Simulation summary

crystal, space group, expt., method, compression modulus [GPa]
Mo2NiP3, #12, -, r²SCAN, 199
BaPt5Ge2, #71, -, r²SCAN, 144
Na3Mn2SbO6, #12, -, r2SCAN+U, 101
ordered W0.75Mo0.25Te0.5Se1.5, #187, -, r2SCAN+rVV10, 49
cubic thorium(IV) oxide, -, "bulk modulus 193 GPa (single crystal, 298 K, from ultrasonic single-crystal constants)", r²SCAN, 200
RhPtGe, #216, -, r²SCAN, 206
YScPdZn, #99, -, r²SCAN, 87
CoF2, Pnma, CoF2 (P42/mnm): bulk modulus 108.7 GPa, r2SCAN+U, 34